Comparing methods with experiment: volume

### half-Heusler MnNiSb (F-43m)
| source | value | notes |
|---|---|---|
| HSE | 17.38 Å³/atom | calculated |
| LDA | 15.8 Å³/atom | calculated |
| GGA-PBE | 17.19 Å³/atom | calculated |
| lab | 17.35 Å³/atom | diffraction |
| lab | 17.23 Å³/atom | diffraction |

### Rb2B10O14(OH)4·H2O (P-1)
| source | value | notes |
|---|---|---|
| r²SCAN | 10.79 Å³/atom | calculated |
| lab | 10.92 Å³/atom | diffraction |

### CsAlSiO4 (Pna21)
| source | value | notes |
|---|---|---|
| r²SCAN | 16.39 Å³/atom | calculated |
| HSE | 16.57 Å³/atom | calculated |
| LDA | 15.26 Å³/atom | calculated |
| lab | 16.22 Å³/atom | diffraction |

### Na2CdPb (F-43m)
| source | value | notes |
|---|---|---|
| GGA-PBEsol | 24.64 Å³/atom | calculated |
| GGA-PBE | 26.43 Å³/atom | calculated |
| r²SCAN | 25.02 Å³/atom | calculated |
| lab | 25.22 Å³/atom | diffraction |

### CoSO4·H2O (C2/c)
| source | value | notes |
|---|---|---|
| r²SCAN | 9.78 Å³/atom | calculated |
| r²SCAN+U | 9.85 Å³/atom | calculated |
| GGA-PBE | 10.26 Å³/atom | calculated |
| lab | 9.82 Å³/atom | diffraction |
| lab | 9.86 Å³/atom | diffraction |

### Bi2Te7Cl8 (P-1)
| source | value | notes |
|---|---|---|
| r²SCAN+rVV10 | 30.5 Å³/atom | calculated |
| lab | 30.56 Å³/atom | diffraction |

### CoAs2 (P21/c)
| source | value | notes |
|---|---|---|
| GGA-PBE | 15.66 Å³/atom | calculated |
| LDA | 14.73 Å³/atom | calculated |
| GGA-PBEsol | 15.03 Å³/atom | calculated |
| lab | 15.42 Å³/atom | diffraction |
| lab | 15.42 Å³/atom | diffraction |

### C8H8N4O2S (Cc)
| source | value | notes |
|---|---|---|
| r²SCAN+rVV10 | 10.02 Å³/atom | calculated |
| lab | 11.03 Å³/atom | 293 K, diffraction |